DFT results

Compound & Space group & System & experiment & Method & Remark & Result \\
\hline
SrLa2ZrO6 & R3 & - & - & DFT-PBEsol & - & Debye characteristic temperature from elastic data 378.4 K \\
ScAg4Al & F-43m & - & - & OFR2 & - & formation energy -0.06 eV/atom \\
tetragonal Ni$_{2}$CuZn$_{5}$ & I4/mmm & - & - & r2SCAN+rVV10 & - & formation energy -0.16 eV/atom \\
α-copper(I) gallium oxide & - & pressure: 10 GPa & CuGaO2 (R-3m) at ambient pressure: volume = 11.32 Å³/atom (diffraction) & PBEsol+D3 & - & average volume per atom 10.3 Å3/atom \\
hexagonal CrPt$_{5}$ & P-62m & - & - & optB88-vdW & not the ground state & average volume per atom 15.4 Å3/atom \\
monoclinic Ca$_{4}$O$_{3}$F$_{2}$ & C2/m & - & - & HSE06+BSE & - & electron–hole binding energy of the lowest direct excitonic state 0.686 eV; lowest dipole-allowed exciton energy 4.959 eV; index of refraction at 589 nm (excitons included) 1.779 \\
Sr3Ca3SnS8 & R-3m & +3% uniaxial strain along [11-20], other dimensions held & - & DFT-PBEsol & doubtful & ⟨ε$_{∞}$⟩ 5.027; zero-frequency electronic refractive index (directional average) 2.242 \\
trigonal TlMgBiBr$_{6}$ & P312 & - & - & r2SCAN0 & - & theoretical band-gap energy 4.79 eV \\
AlTe & R-3m & - & - & HSE06+D3(BJ) & - & theoretical band-gap energy 1.60 eV \\
trigonal In$_{4}$NPAs$_{2}$ & P3m1 & - & - & DFT-HSE06 & - & second-order elastic constant C$_{33}$ 139.7 GPa; second-order elastic constant C$_{44}$ 26.67 GPa; Poisson's ratio ν$_{H}$ in the Hill approximation 0.318; empirical Vickers hardness estimate 4.350 GPa; aggregate compressional wave velocity V$_{P}$ 4.395 km/s; aggregate shear-wave velocity V$_{S}$ 2.270 km/s \\
orthorhombic Y$_{2}$Au$_{2}$Ga & Cmmm & - & - & DFT (LDA) & - & lowest optical phonon frequency at Γ (imaginary shown as negative) 69.48 1/cm \\
rhombohedral Zn$_{2}$TiSnO$_{6}$ & R3 & - & - & HSE06+BSE & - & electron–hole binding energy of the lowest direct excitonic state 0.402 eV; lowest dipole-allowed exciton energy 4.108 eV; index of refraction at 589 nm (excitons included) 2.292 \\
rhombohedral BeZnSTe & R3m & under uniaxial strain of +1.6% in the [0001] direction & - & DD-RSH-CAM & - & theoretical band-gap energy 1.79 eV \\
tetragonal Tl$_{2}$AlGaS$_{4}$ & I-42m & - & - & DFT-r2SCAN & - & formation energy -0.85 eV/atom \\
tetragonal Ti$_{4}$IrAg & P4/mmm & pressure: 4 GPa & - & DFT-PBEsol & - & lowest optical phonon frequency at Γ (imaginary shown as negative) 91.05 1/cm \\
Ba2SnF8 & C2/m & - & - & PET-MAD-S 1.6 (machine-learned potential) & - & average volume per atom 18.4 Å3/atom \\
CaSnN2 & I-42d & - & - & DFT-r2SCAN & - & formation energy -0.56 eV/atom \\
GaAl2N3 & Imm2 & -1% biaxial strain in the (001) plane & - & DFT-r2SCAN & - & length of lattice vector a 3.090 Å; lattice constant b 9.271 Å; unit-cell parameter c 4.455 Å; theoretical density 4.312 g cm⁻³; average nearest-neighbour interatomic distance 1.890 Å; minimum first-shell distance around N 1.878 Å \\
AuSbS2 & Pnma & - & - & BEEF-vdW & - & formation energy -0.10 eV/atom \\
VPd2Cu & P4/mmm & - & - & vdW-DF3-opt1 & - & density of states within about 0.2 eV of the Fermi energy 0.853 states/eV per atom; mean Fermi velocity ⟨v$_{F}$⟩ 3.575 10⁵ m/s; Hill shear modulus 75.41 GPa; Young's modulus (Voigt–Reuss–Hill average) 200.5 GPa; second-order elastic constant C$_{11}$ 308.2 GPa; second-order elastic constant C$_{12}$ 127.4 GPa \\
Sr4ZnTl & P4/mmm & - & - & MACE-MPA-0 (machine-learned potential) & - & second-order elastic constant C$_{44}$ 13.52 GPa; Poisson's ratio ν$_{H}$ in the Hill approximation 0.243; aggregate compressional wave velocity V$_{P}$ 2.947 km/s; aggregate shear-wave velocity V$_{S}$ 1.716 km/s; Debye characteristic temperature from elastic data 166.5 K \\
Lu3ScS8 & P1 & - & - & DFT-HSE06 & - & theoretical E$_{g}$ (direct) 2.964 eV; orientationally averaged effective hole mass (harmonic average) 0.794 mₑ \\
cubic TiNiCuAl & F-43m & pressure: 8 GPa & - & SCAN & - & density of states within about 0.2 eV of the Fermi energy 0.455 states/eV per atom; mean Fermi velocity ⟨v$_{F}$⟩ 3.477 10⁵ m/s \\
orthorhombic Co$_{3}$NiV$_{2}$Si$_{6}$ & Fmm2 & - & - & DFT-PBEsol & - & average volume per atom 12.8 Å3/atom \\
TaNbZn & P4/nmm & - & - & DFT-PBEsol & - & average volume per atom 16.6 Å3/atom \\
SnGeS3 & R-3 & - & - & DFT (LDA) & - & compression modulus 46 GPa \\
rhombohedral Zr$_{2}$Rh$_{3}$Si & R-3m & - & - & DFT-HSE06 & - & theoretical band-gap energy 0.00 eV \\
tetragonal Na$_{2}$ClBr & P4/mmm & - & - & TPSS & - & average volume per atom 25.3 Å3/atom \\
orthorhombic Ba$_{2}$MgInAl$_{6}$ & C222 & - & - & BEEF-vdW & - & average volume per atom 25.1 Å3/atom \\
tetragonal Ru$_{2}$AgCu$_{5}$ & P4/mmm & - & - & DFT-r2SCAN & - & formation energy 0.28 eV/atom \\
tetragonal Ba$_{2}$PtZnN & P4/mmm & - & - & DFT (LDA) & - & density of states within about 0.2 eV of the Fermi energy 0.697 states/eV per atom \\
triclinic Zn$_{2}$Ge$_{2}$P$_{2}$SbAs & P1 & biaxially strained by +0.8% in the (001) plane & - & DFT-HSE06 & - & theoretical E$_{g}$ (direct) 1.137 eV; elastic strain energy 1.012 meV/atom; average in-plane normal stress (+ tensile, − compressive) 0.879 GPa \\